{"compound": "Fe8Si", "space_group": "C2/m, #12", "system": "(111) face", "method": "r2SCAN meta-GGA", "surface energy [J/m2]": 2.5}
{"compound": "LaCoGe", "space_group": "P4/nmm", "method": "r2SCAN meta-GGA", "bulk modulus [GPa]": 62}
{"compound": "YAgTe2", "space_group": "P-42_1m, #113", "system": "temperature: 600, bands: hse06, doping: 19", "method": "Boltzmann transport at a constant relaxation time (r2SCAN's bands fitted to HSE06's, with spin-orbit coupling)", "Seebeck coefficient with 10¹⁹ holes per cm³ at 600 K from the bands alone [μV/K]": 335, "conductivity mass with 10¹⁹ holes per cm³ at 600 K [mₑ]": 0.44, "complexity factor with 10¹⁹ holes per cm³ at 600 K": 1.9, "peak power factor with holes at 600 K for 10 fs [μW/(cm K²)]": 19.1, "peak power factor with holes at 600 K for 10 fs along the best axis [μW/(cm K²)]": 19.5, "ratio of the best axis's peak power factor with holes at 600 K to the worst axis's at that doping": 1.1}
{"compound": "Sc3In5", "space_group": "Cmmm, #65", "method": "r2SCAN meta-GGA", "density [g/cm³]": 6.54, "energy above competing phases [meV/atom]": 22, "cohesive energy [eV/atom]": 3.48, "states at Fermi level [per eV per atom]": 0.45}
{"compound": "Ca2Ga6O11", "space_group": "Pnnm, #58", "method": "PBE0", "volume [Å³/atom]": 12}
{"compound": "Sr3AsP", "space_group": "Pnma, #62", "method": "r2SCAN meta-GGA", "volume [Å³/atom]": 31}
{"compound": "C15 ScNi2", "method": "r2SCAN meta-GGA", "share of the positive part of the expansion at 300 K that modes with a negative Grüneisen parameter cancel, by r2SCAN [%]": 0.00, "mean linear thermal expansion at 300 K in the full quasi-harmonic approximation by r2SCAN [10⁻⁶/K]": 11.6}
{"compound": "defect chalcopyrite zinc gallium sulfide", "space_group": "I-4, #82", "method": "HSE06 hybrid DFT", "calculated least direct gap [eV]": 3.60}
{"compound": "ScBC", "space_group": "P63/mmc", "method": "r2SCAN with the coupling to phonons", "Sommerfeld coefficient γ in r2SCAN [mJ/(mol K²)]": 0.96}
{"compound": "NaSn3Se4", "space_group": "Cmmm, #65", "method": "G₀W₀@r2SCAN", "narrowing of the bands at the Fermi level by G0W0 from r2SCAN [%]": -1, "occupied bandwidth by G0W0 from r2SCAN [eV]": 8.38, "quasiparticle weight Z at the Fermi level by G0W0 from r2SCAN": 0.71}
{"compound": "BaY2Si3O10", "space_group": "P2_1/m, #11", "method": "PBE0", "volume [Å³/atom]": 14, "observed": "volume = 13.51 Å³/atom (293 K, diffraction)"}
{"compound": "Cu2AlBS4", "space_group": "I-4, #82", "method": "BSE on r2SCAN", "linear dichroism of the S K edge [Mb]": 0.08, "depth of the S K edge's first peak under the conduction band by the Bethe-Salpeter equation [eV]": -0.7}
{"compound": "Sc2ZrCo9", "space_group": "R-3m, #166", "method": "r2SCAN+DMFT at 600 K with a fixed double counting", "remark": "with mostly assumed scattering", "paramagnet's electronic thermal conductivity at 600 K by DMFT [W/(m K)]": 19.3}
{"compound": "α-trizinc divanadate", "system": "(130) face", "method": "r2SCAN meta-GGA", "surface energy [J/m2]": 0.7}
{"compound": "G-phase Nb6Co16Ge7", "method": "r2SCAN meta-GGA", "largest atomic moment [μB]": 1.38, "magnetisation [T]": 0.00, "size of the spin polarisation at Fermi level [%]": 0.00, "lead of parallel spins over the best other order [meV per magnetic atom]": -39}
{"compound": "Pb2MoO5", "space_group": "C2/m", "method": "Boltzmann equation in r2SCAN", "mean width of the phonons, as a share of their frequency, at 300 K by the Boltzmann equation in r2SCAN [%]": 20.67}
{"compound": "Mg2Ir2Ge", "space_group": "Immm, #71", "method": "r2SCAN meta-GGA", "magnetic moment [μB/atom]": 0.0}
{"compound": "Sc3SbTe2", "space_group": "Immm, #71", "system": "(010) face", "method": "r2SCAN meta-GGA", "work function [eV]": 3.4}
{"compound": "HfMoN2", "space_group": "P6_3/mmc, #194", "method": "r2SCAN meta-GGA", "formation energy [eV/atom]": -0.9}
{"compound": "Fe6Ni5Rh", "space_group": "Cmmm", "method": "r2SCAN, with independent particles", "film's extinction coefficient k at 193 nm": 1.72, "film's refractive index n at 193 nm": 1.09, "thickness for an optical density of 3 at 193 nm [nm]": 65}
{"compound": "Ca2FeH6", "space_group": "Fm-3m", "system": "temperature: 300", "method": "Boltzmann equation in PET-MAD, on a structure that the potential relaxed and DFT didn't", "share of the lattice thermal conductivity that is tunnelling between modes at 300 K by the Boltzmann equation in a learned potential [%]": 1.05, "share of the heat-carrying phonons' scattering that is by four-phonon collisions at 300 K by the Boltzmann equation in a learned potential [%]": 13.8, "free path beyond which half of the heat is carried at 300 K by the Boltzmann equation in a learned potential [nm]": 62.7, "lattice thermal conductivity along a at 300 K by the Boltzmann equation in a learned potential [W/(m K)]": 28.60, "lattice thermal conductivity along b at 300 K by the Boltzmann equation in a learned potential [W/(m K)]": 28.60, "lattice thermal conductivity along c at 300 K by the Boltzmann equation in a learned potential [W/(m K)]": 28.60}
{"compound": "Bi2CdO2Se2", "space_group": "P-4m2, #115", "method": "r2SCAN+rVV10", "density [g/cm³]": 8.30, "energy above competing phases [meV/atom]": 16, "cohesive energy [eV/atom]": 3.49}
{"compound": "BaSrHfZrO6", "space_group": "F-43m", "method": "DD-RSH-CAM with spin-orbit coupling", "calculated band gap [eV]": 6.2}
{"compound": "LiMgAlF6", "space_group": "P321, #150", "method": "r2SCAN+rVV10", "lattice thermal conductivity along a at 300 K by the Boltzmann equation in r2SCAN [W/(m K)]": 6.14, "lattice thermal conductivity along b at 300 K by the Boltzmann equation in r2SCAN [W/(m K)]": 6.14, "lattice thermal conductivity along c at 300 K by the Boltzmann equation in r2SCAN [W/(m K)]": 6.28, "free path beyond which half of the heat is carried at 300 K by the Boltzmann equation in r2SCAN [nm]": 25.9, "mean lattice thermal conductivity with one isotope of each element at 300 K by the Boltzmann equation in r2SCAN [W/(m K)]": 6.23, "share of the heat-carrying phonons' scattering that is by four-phonon collisions at 300 K by the Boltzmann equation in r2SCAN [%]": 5.3}
{"compound": "Cr2WO6", "space_group": "Pbcn, #60", "method": "r2SCAN+U+rVV10", "strength of the strongest infrared line [km/mol per formula unit]": 1485, "strength per volume of all the infrared lines [km/mol per Å³]": 109.77, "share of the strongest infrared line in the strength of all [%]": 15, "highest vibration at Γ, without the longitudinal shift [cm⁻¹]": 872}
{"compound": "Li2TiCl6", "space_group": "P-31m, #162", "method": "r2SCAN+rVV10", "volume [Å³/atom]": 21}
{"compound": "magnesium hafnate", "space_group": "R-3, #148", "system": "temperature: 300", "method": "r2SCAN meta-GGA", "lattice thermal conductivity along c at 300 K by the Boltzmann equation in r2SCAN [W/(m K)]": 9.49}
{"compound": "CaIr2Ge2", "space_group": "I4/mmm, #139", "method": "Ziman's formula (on r2SCAN's electron-phonon coupling, with PBEsol's spin-orbit correction)", "rise of the phonon-limited resistivity with temperature at 300 K in r2SCAN, with any correction for spin-orbit coupling [% per K]": 0.359}
{"compound": "LaSc(BO3)2", "space_group": "R-3, #148", "method": "r2SCAN with independent particles and HSE06's gap, at 589 nm", "birefringence at 589 nm, if that lies below the direct gap": 0.059, "refractive index at 589 nm, if that lies below the direct gap": 1.82}
{"compound": "Ag6MnCl12", "space_group": "R-3, #148", "system": "(0001) face", "method": "r2SCAN+rVV10", "surface energy [J/m2]": 0.2}
{"compound": "BaSr(O2)2", "space_group": "C2/m", "method": "r2SCAN meta-GGA", "shear modulus [GPa]": 26, "Young's modulus [GPa]": 67}
{"compound": "Bi24Ta2O41", "space_group": "P222, #16", "method": "r2SCAN, of the electrons alone, at long wavelengths", "birefringence": 0.049, "refractive index": 2.351}